First-principles data

BiNaSe2 (R3m), neutral point defect Se_i, supercell of 32 atoms by PBE+D4 => net spin magnetization integrated over the cell 2.002 μB, largest atomic spin magnetic moment 0.633 μB
BiPb (P4/mmm), (1 1 0) surface, slab thickness = 12.5 Å by DFT (PBEsol) => electron work function 3.80 eV
GeO4V (Cmmm) by DFT (PBEsol) => volume per atom 9.6 Å³ per atom
Fe3Mo (P63/mmc) by DFT (PBEsol) => volume per atom 11.2 Å³ per atom
boron nitride (BN) (P-6m2) by rev-vdW-DF2 => volume per atom 8.8 Å³ per atom; vs experimental value: BN (F-43m): volume = 5.91 Å³/atom (diffraction)
Fe2Mn (P-3m1) by DFT (PBEsol) => volume per atom 10.7 Å³ per atom
Li2GeO3 (Cmc21), (110) surface, 9.5 Å film by RPBE => E_vac − E_CBM 2.00 eV
HgPt3 (Pm-3m), (1 1 1) surface, slab thickness = 11.6 Å by r2SCAN meta-GGA => nearest-neighbor distance averaged over all atoms 2.811 Å, separation of the film's two opposite outermost atomic planes 10.07 Å, shortest nearest-neighbor distance 2.790 Å
As3Ga6NPSb (P1), point defect Si_As (site 3 of 3), 1 out of 12 by DFT (PBE) => unit-cell parameter a 3.919 Å, length of lattice vector b 7.949 Å, c lattice constant 8.818 Å, average of the 4 shortest interatomic distances from the doping site 2.378 Å, atomic volume change ΔΩ/Ω0 -0.333 %
AlGaIn2N4 (Pm) by GFN1-xTB (tight binding) => volume per atom 14.7 Å³ per atom
zinc telluride (ZnTe), neutral point defect Va_Te, supercell of 32 atoms by r2SCAN meta-GGA => mean outward displacement of first-shell atoms from the defect site -0.106 Å, maximum host-atom displacement Δr_max 0.910 Å
Cu2GaInO4 (P-3m1), neutral point defect Va_Ga, 32 atoms per supercell, pure elements as reference by DFT (PBEsol) => E_f 6.46 eV
C2N3Ti5 (R-3m), neutral point defect O_i, supercell of 40 atoms by DFT (PBEsol) => maximum host-atom displacement Δr_max 0.211 Å
hafnium germanate (HfGeO4) (I-4m2) by DFT (PBEsol) => computed electronic band gap 3.03 eV
MoS2Se2W (P3m1) by PBE+D3(BJ) => unit-cell parameter a 3.214 Å, c lattice constant 12.41 Å
S2Se2TaW (P-6m2), neutral point defect Li_i, 24 atoms per supercell, pure elements as reference by DFT-LDA (remark: doubtful: it includes the strain energy of another functional's geometry) => E_f -1.76 eV